Calculations on NaI in Fm-3m (on the r2SCAN+rVV10 structure) with r2SCAN+rVV10 with independent particles and HSE06's gap, where absorption reaches 1 per μm yield a theoretical optical gap of 4.80 eV. When NaI (Fm-3m) is measured, the band gap is 5.9 eV (300 K, Tl-activated scintillator).
With G0W0 and the Wannier-Mott model, for the lowest exciton, which may be dark or indirect, we obtain for TlAsSe2 in P21/c (cell and ions relaxed in r2SCAN+rVV10) (remark: with the binding by the Wannier–Mott model) a theoretical optical gap of 1.68 eV.
Calculations on rocksalt manganese monoxide (r2SCAN+U relaxed structure) with r2SCAN+U with independent particles and HSE06's gap, where absorption reaches 1 per μm (remark: by direct transitions alone, 0.79 eV above the indirect gap) yield a theoretical optical gap of 3.70 eV. Experiment gives it a band gap of 3.6 eV.
Calculations on Rb2CuVS4 in Fddd (cell and ions relaxed in r2SCAN+rVV10) with G0W0 and the Bethe-Salpeter equation, for the lowest exciton, which may be dark or indirect (remark: estimated for the indirect exciton, with the direct one at 1.58 eV) yield a theoretical optical gap of 1.32 eV.
Calculations on SrSeO4 in P21/c (on the r2SCAN structure) with r2SCAN with independent particles and HSE06's gap, where absorption reaches 1 per μm yield a theoretical optical gap of 6.68 eV.
Calculations on Zn2MoO4(TeO3) in P21 (at the r2SCAN geometry) with r2SCAN with independent particles and HSE06's gap, where absorption reaches 1 per μm yield a theoretical optical gap of 4.80 eV.
With G0W0 and the Bethe-Salpeter equation, for the lowest exciton, which may be dark or indirect, we obtain for Na2CdSnS4 in C2 (on the r2SCAN+rVV10 structure) a theoretical optical gap of 3.34 eV.
Calculations on Tl4PbTe3 in I4/mcm (on the r2SCAN+rVV10 structure) with G0W0 and the Wannier-Mott model, for the lowest exciton, which may be dark or indirect (remark: with the binding by the Wannier–Mott model) yield a theoretical optical gap of 0.62 eV. Experiment gives it a band gap of 0.19 eV (tetragonal, single crystal, ellipsometry / UV-vis diffuse reflectance).
With r2SCAN with spin-orbit coupling, by independent particles and with the shift to HSE06's gap, where absorption reaches 1 per μm, we obtain for chalcopyrite CdSnP2 in I-42d (on the r2SCAN+rVV10 structure) a theoretical optical gap of 1.33 eV. In the lab, it shows a band gap of 1.23 eV (77 K, direct, A transition, photoluminescence).
With G0W0 and the Bethe-Salpeter equation, for the lowest exciton, which may be dark or indirect, we obtain for monoclinic gallia (at the r2SCAN geometry) (remark: estimated for the indirect exciton, with the direct one at 4.70 eV) a theoretical optical gap of 4.60 eV. In experiments on it, the band gap is 4.7 eV (approximate value).
Calculations on kesterite CZGSe (at the r2SCAN geometry) with r2SCAN with independent particles and HSE06's gap, where absorption reaches 1 per μm yield a theoretical optical gap of 1.12 eV. Experiment gives it a band gap of 1.38 eV (powder, diffuse reflectance).
With r2SCAN+U+rVV10 with independent particles and G0W0's gap, where absorption reaches 1 per μm, we obtain for CoBr2 in P-3m1 (on the r2SCAN+U+rVV10 structure) (remark: by direct transitions alone, 0.40 eV above the indirect gap) a theoretical optical gap of 3.31 eV. When CoBr2 (P-3m1) is measured, the band gap is 3.0 eV (film, 1 layer, scanning tunnelling spectroscopy).
Calculations on natrotantite (Na2Ta4O11) (at the r2SCAN geometry) with G0W0 and the Bethe-Salpeter equation, for the lowest exciton, which may be dark or indirect (remark: estimated for the indirect exciton, with the direct one at 4.81 eV) yield a theoretical optical gap of 4.71 eV. Measurements on it find a band gap of 4.1 eV (powder, UV-vis diffuse reflectance).
Calculations on aragonite calcium carbonate in Pnma (at the r2SCAN geometry) with r2SCAN with independent particles and HSE06's gap, where absorption reaches 1 per μm yield a theoretical optical gap of 6.97 eV.
Calculations on wolframite-type MgWO4 in P2/c (on the r2SCAN structure) with G0W0 and the Bethe-Salpeter equation, for the lowest exciton, which may be dark or indirect yield a theoretical optical gap of 4.33 eV. As measured, it has a band gap of 4.06 eV (wolframite, direct, optical absorption).
Calculations on sodium lutetium sulfide (NaLuS2) in R-3m (at the r2SCAN geometry) with G0W0 and the Bethe-Salpeter equation, for the lowest exciton, which may be dark or indirect (remark: estimated for the indirect exciton, with the direct one at 4.58 eV) yield a theoretical optical gap of 3.52 eV.
With r2SCAN with independent particles and HSE06's gap, where absorption reaches 1 per μm, we obtain for KYbSiS4 in P21 (on the r2SCAN structure) a theoretical optical gap of 2.05 eV. In experiments on KYbSiS4 (monoclinic), the band gap is 2.34 eV (single crystal).
With G0W0 and the Wannier-Mott model, for the lowest exciton, which may be dark or indirect, we obtain for Cs2MgSn3Se8 in P212121 (on the r2SCAN+rVV10 structure) (remark: with the binding by the Wannier–Mott model) a theoretical optical gap of 2.58 eV. Experiment gives it a band gap of 1.92 eV (orthorhombic).
With r2SCAN with independent particles and HSE06's gap, where absorption reaches 1 per μm, we obtain for lithium gallium oxide (LiGaO2) in Pna21 (at the r2SCAN geometry) a theoretical optical gap of 5.13 eV. In experiments on LiGaO2 (Pna21), the optical gap is 5.6 eV (at an unstated temperature, on a sample made by ion exchange).
Calculations on zincblende beryllium selenide in F-43m (at the r2SCAN geometry) with G0W0 and the Wannier-Mott model, for the lowest exciton, which may be dark or indirect (remark: estimated for the indirect exciton, with the direct one at 5.99 eV, and with the binding by the Wannier–Mott model) yield a theoretical optical gap of 4.21 eV. When BeSe (F-43m) is measured, the band gap is 4.3 eV (adamantine, 300 K).
Calculations on Ag3CuS2 in I41/amd (on the r2SCAN structure) with G0W0 and the Wannier-Mott model, for the lowest exciton, which may be dark or indirect (remark: with the binding by the Wannier–Mott model) yield a theoretical optical gap of 0.89 eV. Experiment gives it an optical gap of 1.05 eV (jalpaite, I41/amd, optical reflectance).
With G0W0 and the Wannier-Mott model, for the lowest exciton, which may be dark or indirect, we obtain for galena (lead sulphide) in Fm-3m (cell and ions relaxed in r2SCAN+rVV10) (remark: with the binding by the Wannier–Mott model) a theoretical optical gap of 0.91 eV. Experiment gives it a band gap of 0.41 eV (direct).
Calculations on zincblende beryllium telluride (at the r2SCAN geometry) with r2SCAN with independent particles and G0W0's gap, where absorption reaches 1 per μm (remark: by direct transitions alone, 1.82 eV above the indirect gap) yield a theoretical optical gap of 5.07 eV. Measurements on it find a band gap of 2.8 eV.
Calculations on xenotime yttrium orthophosphate in I41/amd (at the r2SCAN geometry) with G0W0 and the Bethe-Salpeter equation, for the lowest exciton, which may be dark or indirect yield a theoretical optical gap of 8.14 eV. Experimentally, it has a band gap of 8.1 eV.